crystal; symmetry; system; functional; volume [Å³ per atom]; measured
monoclinic Hf3 N4; P2_1/m; -; DFT-r2SCAN; 13.6; Hf3 N4 (I-43d): volume = 10.75 Å³/atom (diffraction)
ZnTiTeO6; P321; -; DFT-r2SCAN; 10.8; -
monoclinic Cr15 N64 Sn2 Zn47; Cm; -; DFT-r2SCAN; 11.4; -
Pb7InTe8; Fm-3m; -; r²SCAN+rVV10; 33.6; -
orthorhombic Cs3 Cu1 Li2 S2 Se1; Pmma; -; rev-vdW-DF2; 28.7; -
trigonal Ca4 Sb2 Te3 Zn2; P-3m1; -; r²SCAN+rVV10; 28.8; -
Sb16IF47; Cm; no spin; optB86b-vdW; 16.8; -
Ca5Bi2I4; P2/m; -; r²SCAN+rVV10; 37.2; -
tetragonal ordered LiIn0.5Ga0.5Te2; I-4; -; r²SCAN+rVV10; 31.1; -
Ti3S4; C2/m; -; DFT-r2SCAN; 17.2; -
monoclinic Fe1 Ni1 Sb2 Ti1 Zr1; P2_1/m; -; r²SCAN+rVV10; 17.4; -
rhombohedral La1 O12 Pb3 Rh1 Ti3; R3; -; DFT-r2SCAN; 12.3; -
tetragonal As3 P8 Rh20; P4/mmm; -; DFT-r2SCAN; 14.9; -
trigonal Al1 Mg12 Sc5; P31m; -; DFT-r2SCAN; 22.8; -
Mn2WO6; P42/mnm; -; r²SCAN+U; 10.8; -
trigonal Al2 Ge2 Pt3 Ti2; P3m1; -; DFT-r2SCAN; 17.5; -
trigonal Ca2 Mg1 O3; P-3m1; -; DFT-r2SCAN; 12.2; -
triclinic Cs8 O12 Pb7 Sn1; P1; -; DFT-HSE06; 34.4; -
trigonal Ga1 In1 O6 Te1; P321; -; DFT-r2SCAN; 11.3; -
YMoO3; Pnma; -; r²SCAN+U+rVV10; 12.3; -
cubic Bi1 P6 Sb1; P2_13; -; DFT-r2SCAN; 35.0; -
langasite-type Ca3Ga3TaSi2O14; -; -; DFT-r2SCAN; 12.3; volume = 12.34 Å³/atom (293 K, diffraction)
rhombohedral Al1 Ge1 La1 O6 Sr1; R3; -; SCAN; 10.9; -
orthorhombic Gd1 Ni4 Si1; Cmmm; -; DFT-PBEsol; 13.2; -
orthorhombic Ag8 Ba7 C32; Pmmm; -; r²SCAN+rVV10; 16.8; -
hexagonal Cs1 N6 O6 Zr9; P-62m; -; DFT-r2SCAN; 15.5; -
trigonal Al2 Co6 Ga7 Ir2; P-3m1; -; DFT-PBEsol; 12.7; -
monoclinic ordered Sr2.5Ca0.5Ir2O9; Pc; -; DFT-r2SCAN; 14.2; -
tetragonal Pd6 Sr1 Y1; P4/mmm; -; DFT-r2SCAN; 17.9; -
triclinic Na15 O20 W4; P-1; -; r²SCAN+U; 12.3; -
monoclinic Al2 Be1 N4 Sn1; Pc; -; DFT-r2SCAN; 10.7; -
La4Ru12Rh3SbAs48; R-3; -; DFT-r2SCAN; 18.7; -